Simulation summary

iridium nickel germanide IrNiGe [#31] by optB88-vdW → volume 13.7 Å³/atom
Na3In2Cl5 [C2/m] by DFT (PBE) (remark: doubtful) → hole mass (harmonic mean over directions) 1.526 m_e
cobalt platinum nickel silicide CoPtNi2Si4 [#6], +1.2% isotropic strain within the (001) plane by DFT (r2SCAN) → computed band gap 0.00 eV
manganese iron platinum nitride Mn6FePtN2 [#123] by PET-OMat-S (machine-learned potential) → formation energy -0.28 eV/atom
Ga4TeSe2S [P3m1], +0.5% uniaxial strain along [11-20] by PBE0@PBE → computed smallest direct gap 1.663 eV
Cu3Ni [I4/mmm], -1% uniaxial strain along [100] by DFT (PBEsol) → volume 11.0 Å³/atom
manganese gallium nitride [#221] by rSCAN → density of states within about 0.2 eV of the Fermi level 0.638 states/eV per atom, spin polarisation near the Fermi level -20.88 %, largest spin moment on one atom 3.480 μB [experiment: ordered moment = 2.34 μB (cubic, for Mn, 4.2 K)]
ZrPCl [#115] by DFT (PBEsol) → volume 20.8 Å³/atom
manganese tin molybdenum oxide Mn2SnMoO7 [#8], -1% isotropic strain within the (001) plane by DFT-LDA → magnetic moment 0.91 μB/atom
marcasite-type osmium diphosphide, uniaxial [100] strain of +2% by DFT (PBEsol) → lattice constant a 5.196 Å, lattice constant b 5.863 Å, lattice constant c 2.892 Å, density 9.507 g/cm³, mean distance to the nearest neighbour 2.292 Å, shortest distance from Os to its first shell of neighbours 2.342 Å [experiment: OsP2 (Pnnm): a = 5.101, b = 5.902, c = 2.918 Å (diffraction, on the paper's own axes); unstrained OsP2 (loellingite, Pnnm): density = 9.531 g/cm³ (298 K)]
Ni4MgSi [P-6m2] by SevenNet-l3i5 (machine-learned potential) → lowest optical phonon at the zone centre (negative if imaginary) -55.96 cm⁻¹
CdCl2-type NiCl2 [R-3m], at 4.5 GPa by LDA+U → largest spin moment on one atom 1.530 μB [experiment: NiCl2 (CdCl2 type, R-3m) at ambient pressure: ordered moment = 2.11 μB (for Ni)]
InBSb2 [#115], -1% isotropic strain within the (001) plane by DFT (PBE) → volume 26.1 Å³/atom
ordered Si0.5Ge0.5 [#156], uniaxial [11-20] strain of +3.6% by PET-OMat-S (machine-learned potential) → energy relative to the unstrained cell 10.66 meV/atom, uniaxial stress, positive in tension 4.242 GPa
TaNbVN3 [P-6], -3% biaxial strain in the (0001) plane by DFT (PBEsol) (remark: doubtful: the k-mesh, or the interpolation on it, may be too coarse) → density of states within about 0.2 eV of the Fermi level 0.214 states/eV per atom
YCu3Se3 [R-3] by mBJ → computed smallest direct gap 1.820 eV [experiment: YCu3Se3 (trigonal, P-3): band gap = 0.88 eV (thermal gap from conductivity)]